1. orthorhombic perovskite PbBaO$_{3}$: DFT-r2SCAN gap slope with pressure 5.7 meV/GPa, calculated gap slope with log volume -0.67 eV, calculated least direct gap slope with log volume -0.67 eV, hydrostatic bulk modulus 118 GPa
2. Ba(ClO3)2 (Fdd2): DFT-r2SCAN gap slope with pressure -3.7 meV/GPa, calculated gap slope with log volume 0.12 eV, calculated least direct gap slope with log volume 0.43 eV, hydrostatic bulk modulus 31.6 GPa
3. fluorite-type MnF$_{2}$: r²SCAN+U gap slope with pressure 6.2 meV/GPa, calculated gap slope with log volume -0.71 eV, calculated least direct gap slope with log volume -0.71 eV, log moment slope with log volume 0.06, hydrostatic bulk modulus 116 GPa [measured: MnF2 (rutile, P42/mnm): bulk modulus = 89 GPa (ultrasonic)]
4. monoclinic C$_{4}$H$_{9}$CdCl$_{3}$N$_{2}$O (No. 14): r²SCAN+rVV10 gap slope with pressure 7.0 meV/GPa, calculated gap slope with log volume -0.11 eV, calculated least direct gap slope with log volume -1.42 eV, hydrostatic bulk modulus 15.1 GPa
5. monoclinic lithium strontium technetium nitride (LiSr$_{2}$TcN$_{4}$) (No. 11): DFT-r2SCAN gap slope with pressure -3.9 meV/GPa, calculated gap slope with log volume 0.32 eV, calculated least direct gap slope with log volume -0.07 eV, hydrostatic bulk modulus 81.0 GPa
6. monoclinic Ba$_{2}$N$_{2}$S (No. 15): r²SCAN+rVV10 gap slope with pressure 4.0 meV/GPa, calculated gap slope with log volume -0.19 eV, calculated least direct gap slope with log volume -0.23 eV, log moment slope with log volume 0.34, hydrostatic bulk modulus 47.7 GPa
7. monoclinic TcSO$_{6}$F (No. 14): r²SCAN+rVV10 gap slope with pressure -62.1 meV/GPa, calculated gap slope with log volume 0.93 eV, calculated least direct gap slope with log volume 0.87 eV, hydrostatic bulk modulus 15.0 GPa
8. rhombohedral MgMnC$_{2}$O$_{6}$ (No. 148): r²SCAN+U gap slope with pressure -26.2 meV/GPa, calculated gap slope with log volume 2.88 eV, calculated least direct gap slope with log volume 3.17 eV, log moment slope with log volume 0.04, hydrostatic bulk modulus 110 GPa
9. monoclinic manganese oxide (Mn$_{2}$O$_{3}$) (No. 15): r²SCAN+U gap slope with pressure -17.1 meV/GPa, calculated gap slope with log volume 2.67 eV, calculated least direct gap slope with log volume 2.71 eV, log moment slope with log volume 0.23, hydrostatic bulk modulus 156 GPa [measured: Mn2O3 (Ia-3): bulk modulus = 169.1 GPa (powder, synchrotron X-ray diffraction in a diamond anvil cell)]
10. hexagonal cesium lead sulfide (Cs$_{6}$PbS$_{4}$) (No. 186): r²SCAN+rVV10 gap slope with pressure 43.4 meV/GPa, calculated gap slope with log volume -0.63 eV, calculated least direct gap slope with log volume -0.97 eV, hydrostatic bulk modulus 14.5 GPa
11. trigonal Ge$_{3}$Te$_{2}$Se (No. 156): r²SCAN+rVV10 gap slope with pressure -13.9 meV/GPa, calculated gap slope with log volume 0.48 eV, calculated least direct gap slope with log volume 3.54 eV, hydrostatic bulk modulus 34.6 GPa
12. ZnInPS (R3m): DFT-r2SCAN gap slope with pressure 31.2 meV/GPa, calculated gap slope with log volume -2.16 eV, calculated least direct gap slope with log volume -2.16 eV, hydrostatic bulk modulus 69.2 GPa
13. okayamalite (Ca$_{2}$SiB$_{2}$O$_{7}$): DFT-r2SCAN gap slope with pressure 56.8 meV/GPa, calculated gap slope with log volume -8.74 eV, calculated least direct gap slope with log volume -8.94 eV, hydrostatic bulk modulus 154 GPa
14. monoclinic lithium gallium tungsten oxide (LiGaW$_{2}$O$_{8}$) (No. 13): DFT-r2SCAN gap slope with pressure 12.1 meV/GPa, calculated gap slope with log volume -1.30 eV, calculated least direct gap slope with log volume -1.21 eV, hydrostatic bulk modulus 107 GPa
15. K2CuF4 (Cmce): DFT-r2SCAN gap slope with pressure -86.4 meV/GPa, calculated gap slope with log volume 3.63 eV, calculated least direct gap slope with log volume 3.70 eV, log moment slope with log volume 0.10, hydrostatic bulk modulus 42.0 GPa [measured: K2CuF4 (tetragonal): bulk modulus = 37.63 GPa (298 K, adiabatic, Hill average of measured single-crystal constants, Brillouin scattering)]
16. monoclinic rubidium iron selenide (RbFeSe$_{2}$) (No. 15): r²SCAN+rVV10 gap slope with pressure -42.3 meV/GPa, calculated gap slope with log volume 0.81 eV, calculated least direct gap slope with log volume 0.75 eV, log moment slope with log volume 0.18, hydrostatic bulk modulus 19.2 GPa
17. triclinic C$_{24}$H$_{26}$N$_{4}$ (No. 2): r²SCAN+rVV10 gap slope with pressure -48.6 meV/GPa, calculated gap slope with log volume 0.54 eV, calculated least direct gap slope with log volume 0.58 eV, hydrostatic bulk modulus 11.2 GPa
18. triclinic In$_{2}$ZnTe$_{3}$Se (No. 1): r²SCAN+rVV10 gap slope with pressure 43.4 meV/GPa, calculated gap slope with log volume -1.41 eV, calculated least direct gap slope with log volume -1.41 eV, hydrostatic bulk modulus 32.5 GPa
19. rhombohedral GeS$_{2}$O$_{8}$ (No. 146): DFT-r2SCAN gap slope with pressure 138 meV/GPa, calculated gap slope with log volume -9.14 eV, calculated least direct gap slope with log volume -9.20 eV, hydrostatic bulk modulus 66.1 GPa
20. monoclinic Sr$_{2}$GeAs$_{2}$ (No. 14): r²SCAN+rVV10 gap slope with pressure -6.7 meV/GPa, calculated gap slope with log volume 0.29 eV, calculated least direct gap slope with log volume 0.84 eV, hydrostatic bulk modulus 43.6 GPa
21. La3BeScS7 (P63): DFT-r2SCAN gap slope with pressure -81.2 meV/GPa, calculated gap slope with log volume 4.62 eV, calculated least direct gap slope with log volume 4.75 eV, hydrostatic bulk modulus 56.8 GPa
22. GaSnSbO6 (P-31c): DFT-r2SCAN gap slope with pressure 54.8 meV/GPa, calculated gap slope with log volume -11.3 eV, calculated least direct gap slope with log volume -11.2 eV, hydrostatic bulk modulus 207 GPa
23. orthorhombic potassium gold phosphide (K$_{2}$AuP) (No. 63): r²SCAN+rVV10 gap slope with pressure -19.5 meV/GPa, calculated gap slope with log volume 0.51 eV, calculated least direct gap slope with log volume 0.51 eV, hydrostatic bulk modulus 26.2 GPa
24. triclinic ZnP$_{4}$O$_{11}$ (No. 2): DFT-r2SCAN gap slope with pressure 10.5 meV/GPa, calculated gap slope with log volume -0.37 eV, calculated least direct gap slope with log volume -0.15 eV, hydrostatic bulk modulus 35.6 GPa